Computed values

When monoclinic Si5GeN8 (#6) (+4.5% biaxial strain in (001), no Poisson relaxation) is calculated with HSE06@PBE, the calculated band gap is 4.4 eV.

We ran GFN1-xTB (tight binding) on cubic Cu3AgBr4 (#215) and found that its volume per atom is 26 Å³/atom.

Experimentally, CaZn2As2 (P-3m1) has a volume of 21.03 Å³/atom (diffraction). When CaZn2As2 (P-3m1) is calculated with GGA-PBEsol, the volume per atom is 20 Å³/atom.

When monoclinic Hf3TiS8 (#10) is calculated with PBE+D3(BJ), the calculated E_g^dir is 0.350 eV.